| Crystal | Symmetry | expt. | Method | Result |
|---|---|---|---|---|
| PbSnSi6 | No. 111 | - | SevenNet-l3i5 (machine-learned potential) | elastic constant C44 28.60 GPa; Poisson's ratio (Hill average) 0.296; longitudinal speed of sound in a polycrystal 4.724 km/s; transverse speed of sound in a polycrystal 2.541 km/s; elastic Debye temperature 288.6 K |
| Co4GeSn | P-6m2 | - | MACE-MPA-0 (machine-learned potential) | elastic constant C44 21.51 GPa; Poisson's ratio (Hill average) 0.398; longitudinal speed of sound in a polycrystal 5.037 km/s; transverse speed of sound in a polycrystal 2.078 km/s; elastic Debye temperature 300.0 K |
| CuAu-ordered AISe | No. 115 | AgInSe2 (I-42d): longitudinal speed of sound 3.3 km/s (by ultrasonic resonance interference, on a polycrystal); AgInSe2 (chalcopyrite, I-42d): Debye temperature 138 K (single crystal); AgInSe2 (tetragonal chalcopyrite, I-42d): transverse speed of sound 1.515 km/s (ceramic, ultrasonic resonance interference) | optB88-vdW | elastic constant C44 11.69 GPa; Poisson's ratio (Hill average) 0.397; longitudinal speed of sound in a polycrystal 3.326 km/s; transverse speed of sound in a polycrystal 1.377 km/s; elastic Debye temperature 150.7 K |
| GaSc2Y3N6 | No. 156 | - | PET-OMat-S (machine-learned potential) | elastic constant C44 77.23 GPa |
| ordered Zr0.75Hf0.25O2 | No. 166 | - | SevenNet-0 (machine-learned potential) | elastic constant C44 134.0 GPa; Poisson's ratio (Hill average) 0.316; longitudinal speed of sound in a polycrystal 7.074 km/s; transverse speed of sound in a polycrystal 3.670 km/s; elastic Debye temperature 545.8 K |
| SnNbSr2O6 | No. 123 | - | SevenNet-l3i5 (machine-learned potential) | elastic constant C44 55.62 GPa; Poisson's ratio (Hill average) 0.289; longitudinal speed of sound in a polycrystal 6.516 km/s; transverse speed of sound in a polycrystal 3.551 km/s; elastic Debye temperature 490.3 K |
| ordered Sn0.875Si0.125 | No. 156 | - | PET-OMAD-S (machine-learned potential) | elastic constant C44 16.52 GPa; Poisson's ratio (Hill average) 0.309; Vickers hardness (empirical estimate) 2.859 GPa; longitudinal speed of sound in a polycrystal 3.542 km/s; transverse speed of sound in a polycrystal 1.864 km/s; elastic Debye temperature 194.0 K |
| In4Te2SeS | No. 156 | - | PBE+D3(BJ) | elastic constant C44 10.15 GPa |